First-principles data

As measured, GaP (F-43m) has a shear modulus of 56 GPa (polycrystal, 298 K), a Poisson's ratio of 0.305 (298 K) and a longitudinal speed of sound of 6.32 km/s (298 K). As measured, GaP (sphalerite, F-43m) has a Vickers hardness of 940 kgf/mm² (50 g load, square pyramid). As measured, GaP (zincblende, F-43m) has a Young's modulus of 142.9 GPa (isotropic polycrystal average). PET-MAD-S 1.6 (machine-learned potential) predicts that rhombohedral GaP (R-3m, no. 166) has a Voigt–Reuss–Hill shear modulus of 50.72 GPa, a VRH-averaged elastic modulus E of 124.9 GPa, an energy difference ΔE with respect to the wurtzite phase of 123.0 meV/atom, a ν_H of 0.231, an empirically predicted hardness H_V of 7.658 GPa and a longitudinal sound velocity v_l (polycrystalline) of 5.930 km/s.
As measured, unstrained Ga0.5In0.5P (alloy, F-43m) has a band gap of 1.9 eV (298 K, direct, random alloy (disordered Ga/In)). DFT-LDA gives InGaP2 (P3m1) (+1.2% biaxial strain in the (0001) plane) a calculated energy band gap of 0.42 eV.
PET-OMat-S (machine-learned potential) predicts that Ru2IrNi (Pmm2) has a Voigt–Reuss–Hill shear modulus of 128.9 GPa, a VRH-averaged elastic modulus E of 336.0 GPa, a ν_H of 0.303, a longitudinal sound velocity v_l (polycrystalline) of 5.693 km/s, a transverse sound velocity v_t of the polycrystalline aggregate of 3.025 km/s and a Debye temperature Θ_D from the average sound velocity of 424.2 K.
PET-OMAD-S (machine-learned potential) gives rock-salt ScBi (Fm-3m, no. 225) a longitudinal sound velocity v_l (polycrystalline) of 3.618 km/s, a transverse sound velocity v_t of the polycrystalline aggregate of 2.085 km/s and a Debye temperature Θ_D from the average sound velocity of 232.2 K.
PBE+U gives monoclinic Cs2V6O13 (C2/m, no. 12) a net magnetic moment μ of 0.00 μ_B/atom.
PET-OMAD-S (machine-learned potential) predicts that tetragonal SrTiB4C4 (P4/m, no. 83) has a heat of formation of -0.14 eV per atom.
PBE+U predicts that orthorhombic CsBaNiO3 (Cmce, no. 64) has an atomic volume of 19.2 Å3/atom.
DFT-LDA gives rhombohedral AgCrSeTe (R3m, no. 160) ((0001) plane strained biaxially by +1.5%) a net magnetic moment μ of 0.75 μ_B/atom.
AM05 gives L10 FePd an atomic volume of 13.1 Å3/atom.
DFT-LDA gives a sheet of ZrS2 (remark: without LO-TO splitting) a highest-frequency Γ mode without LO–TO splitting of 346 cm-1.
DFT-LDA gives monoclinic InAlNSb (Cm, no. 8) ((010) plane strained biaxially by +2%) (remark: doubtful: the k-mesh, or the interpolation on it, may be too coarse) a strain-induced change in total energy of 3.384 meV/atom and an average of the two in-plane principal stresses (tension taken as positive) of 1.373 GPa.
rSCAN gives trigonal ZrTa (P-3m1, no. 164) a calculated energy band gap of 0.00 eV.
PET-OMAD-S (machine-learned potential) gives CuAu-ordered Ga2AsSb (P-4m2, no. 115) a min. optical phonon freq. at Γ (imag. as negative) of 66.20 cm-1.
DFT (PBEsol) predicts that tetragonal CaBGeP (P4/nmm, no. 129) has a heat of formation of -0.28 eV per atom.
MACE-MPA-0+D3(BJ) (machine-learned potential) gives orthorhombic Sb2Se3 (Pnma, no. 62) (under uniaxial strain of +3% in the [010] direction, other dimensions fixed) a strain-induced change in total energy of 4.035 meV/atom and a uniaxial normal stress (compression negative) of 1.542 GPa.
In experiments on NbP (I41md), the highest zone-centre phonon is 389.2 cm⁻¹ (non-centrosymmetric body-centred tetragonal (NbAs type), single crystal, 300 K, polarized micro-Raman). revPBE gives tetragonal NbP (I41md, no. 109) (remark: without LO-TO splitting) a highest-frequency Γ mode without LO–TO splitting of 378 cm-1.
DFT (PBE) predicts that monoclinic Sr4AlSbO8 (C2/m, no. 12) has an electron band mass of 0.48 m₀.
Experimentally, Ba0.5Sr0.5TiO3 (alloy, Pm-3m) has an optical gap of 3.96 eV (film). DFT (PBE) predicts that cubic BaSrTi2O6 (Fm-3m, no. 225) (under 5 GPa pressure) has a calculated energy band gap of 1.85 eV.
HSE06@PBE predicts that rhombohedral Li2NbBiO6 (R3, no. 146) has a calculated energy band gap of 2.94 eV.
PET-OMAD-S (machine-learned potential) gives orthorhombic Ga2Al2N3P (Pmm2, no. 25) a Voigt–Reuss–Hill shear modulus of 74.32 GPa and a VRH-averaged elastic modulus E of 191.3 GPa.
WC predicts that KScSiO4 (P63) (remark: doubtful: it includes the strain energy of another functional's geometry) has a heat of formation of -2.96 eV per atom.
As measured, Cd2ZnSe3 (alloy, P63mc) has a band gap of 1.99 eV (295 K, photoluminescence). rev-vdW-DF2 gives trigonal Cd2ZnSe3 (P3m1, no. 156) a calculated energy band gap of 0.57 eV.
HSE06 hybrid DFT predicts that Hf2SnO6 (Immm) has a calculated lowest direct bandgap of 3.589 eV.
As measured, unstrained MgSnN2 (alloy, Fm-3m) has a band gap of 2.3 eV. r²SCAN+D3(BJ) gives trigonal MgSnN2 (P3m1, no. 156) ((0001) plane strained biaxially by -3%) a calculated energy band gap of 0.21 eV.